First-principles data

vdW-DF3-opt2 predicts that InCl$_3$ [#12] has a formation energy of -1.29 eV/atom. In experiments on it, the formation enthalpy is -128.4 kcal/mol (298 K).
rev-vdW-DF2 predicts that Ni$_2$TiSn [#225] has an a-axis lattice constant of 6.083 Å. Experiment gives it a = 6.09 Å (L2_1).
r2SCANh gives CaBi$_2$ [#63] a formation energy of -0.62 eV/atom.
SCAN gives beta-YF$_3$ an a-axis lattice constant of 6.370 Å, a b of 6.853 Å and a cell length c of 4.362 Å. Experimentally, it has a = 6.367, b = 6.858, c = 4.393 Å (orthorhombic beta-YF3 type, 293 K, Pnma setting, X-ray diffraction, on the paper's own axes).
optB88-vdW gives monoclinic NaSbS$_2$ a formation energy of -0.78 eV/atom.
r2SCAN+D4 gives inverse spinel MgIn$_2$S$_4$ [#74] (remark: in the model cell's axes, which needn't be the real crystal's) an elastic modulus C$_{11}$ of 131 GPa, an elastic modulus C$_{12}$ of 38.4 GPa, an elastic modulus C$_{13}$ of 66.2 GPa, an elastic modulus C$_{33}$ of 98.0 GPa, an elastic modulus C$_{44}$ of 42.5 GPa and an elastic modulus C$_{66}$ of 15.9 GPa.
PBE+D3 gives AlB2-type UB$_2$ an a-axis lattice constant of 3.048 Å and a cell length c of 3.990 Å. Experiment gives it a = 3.136, c = 3.988 Å (AlB2 type).
HSEsol gives Li2B4O7 [I41cd] an a-axis lattice constant of 9.401 Å and a cell length c of 10.499 Å. As measured, Li2B4O7 (I41cd) has a = 9.47, c = 10.26 Å (tetragonal).
HISS gives 1:2 ordered perovskite Ba$_3$MgTa$_2$O$_9$ (r²SCAN-relaxed geometry) a calculated minimum direct energy gap of 5.83 eV.
HSE predicts that BaTi$_5$O$_{11}$ [#14] has an a-axis lattice constant of 7.527 Å, a b of 14.060 Å, a cell length c of 9.937 Å and a β angle of 130.31 °.
GGA-PBE predicts that Cs$_2$ZnGe$_3$Se$_8$ [#19] has an a-axis lattice constant of 7.723 Å, a b of 13.803 Å and a cell length c of 17.936 Å. In experiments on it, a = 7.576, b = 12.619, c = 17.654 Å (293 K, diffraction, on the paper's own axes).
HSEsol gives berthierite (FeSb$_2$S$_4$) a calculated band gap E$_g$ of 1.82 eV.
optB86b-vdW gives paraelectric CsH$_2$PO$_4$ a sound velocity, longitudinal of 3.50 km s⁻¹, a transverse sound speed c$_T$ of 1.86 km s⁻¹ and a Debye temperature (Θ$_D$) of 245 K.
GGA-PBEsol gives Ti$_2$Ag [#139] a volume per atom of 16.6 Å³/atom.
r²SCAN predicts that CrB-type NbB has a Debye temperature (Θ$_D$) of 768 K. Experiment gives it a Debye temperature of 566 K (0 K).
PET-OMATPES (a learned potential that was trained on r2SCAN), at its own relaxed structure and not DFT's predicts that La5Si3 [I4/mcm] has a formation energy of -0.68 eV/atom.